PbSi5N8 [R-3m] | PBE0@PBE | calculated band gap: 2.9 eV
iron orthotantalate (FeTaO<sub>4</sub>) [Cmm2, no. 35] | DFT-LDA (remark: not the ground state) | calculated band gap: 0.0 eV
In<sub>3</sub>Se<sub>2</sub>S, 2D sheet | rSCAN | calculated band gap: 2.0 eV
Ag3Al5 [P4/mmm], +2% biaxial strain in the (001) plane | DFT (PBEsol) | calculated band gap: 0.0 eV
calcite-type aluminium orthoborate [R-3c, no. 167] | HSE06@PBE | calculated band gap: 8.0 eV
GaAlO<sub>3</sub> [Cm, no. 8], -0.75% biaxial strain in the (001) plane | PBE0@PBE | calculated band gap: 5.8 eV [experiment: GaAlO3 (alloy, R-3c): band gap = 6.45 eV (film, XPS energy-loss onset)]
bismuth triselenide (Bi<sub>2</sub>Se<sub>3</sub>), 2D sheet | vdW-DF | calculated band gap: 1.0 eV
CuAu-type InGaAs<sub>2</sub> | vdW-DF-cx | calculated band gap: 0.0 eV [experiment: Ga0.5In0.5As (alloy, F-43m): band gap = 0.75 eV]